Simulation summary

crystal; symmetry; system; functional; remark; result; measured
CsSCN; Pnma; -; HSEsol; -; "lattice constant a 7.971 Å; lattice constant b 6.265 Å; lattice constant c 8.270 Å"; a = 7.978, b = 6.332, c = 8.332 Å (diffraction, on the paper's own axes)
TaFe2; P63/mmc; -; r2SCAN+D4; -; volume 13 Å³/atom; -
phenacite-type Zn₂GeO₄; -; -; PBE0; -; calculated band gap 4.8 eV; band gap 4.68 eV
SnTl₂S₃; C2/m; using the r2SCAN-rVV10 relaxed structure; an optimally tuned hybrid with spin-orbit coupling; -; calculated band gap 1.4 eV; band gap 1.44 eV (monoclinic)
InI; Cmcm; using the r2SCAN-rVV10 relaxed structure; G0W0@r2SCAN; -; calculated band gap 1.9 eV; -
B20 FeGe; P2₁3; -; r²SCAN; -; cohesive energy 4.15 eV per atom; -
Ba₆Al₄B₁₄O₃₃; P1̄; -; B3LYP; -; energy of formation -3.0 eV/atom; -
TmPt3; Pm-3m; -; vdW-DF-cx; -; lattice constant a 4.040 Å; a = 4.04 Å (diffraction)
Mo₂BC; Cmcm; -; RPBE; -; "lattice constant a 3.119 Å; lattice constant b 17.555 Å; lattice constant c 3.082 Å"; -
Ni3Sn4; C2/m; -; r2SCAN+rVV10; -; "isotropic shear modulus 57.9 GPa; isotropic Young's modulus 149 GPa; isotropic Poisson's ratio 0.289; elastic constant C11 210 GPa; elastic constant C12 75.6 GPa; elastic constant C13 74.0 GPa"; shear modulus 50 GPa (293 K, from Young's modulus and Poisson's ratio measured in compression), Young's modulus 133.3 GPa (monoclinic), Poisson's ratio 0.33 (298 K)
rhombohedral B₄C; R3̄m; -; r2SCANh; -; energy of formation 0.0 eV/atom; formation enthalpy -71.1 kJ/mol (298.15 K)
La₂O₂Te; I4/mmm; -; revTPSS; -; volume 22 Å³/atom; volume 22.13 Å³/atom (diffraction)
CoP; Pnma; -; HSE; -; volume 11 Å³/atom; volume 11.66 Å³/atom (diffraction)
monoclinic TaInO₄; -; -; rVV10; -; volume 13 Å³/atom; volume 11.98 Å³/atom (diffraction)
cubic SrTiO3; Pm-3m; -; AM05; the highest polar mode's; TO phonon at Γ 524 cm⁻¹; -
chalcopyrite ZnGeAs2; I-42d; -; LDA; -; "isotropic shear modulus 42.9 GPa; isotropic Young's modulus 108 GPa; isotropic Poisson's ratio 0.256; elastic constant C11 112 GPa; elastic constant C12 54.3 GPa; elastic constant C13 54.3 GPa"; -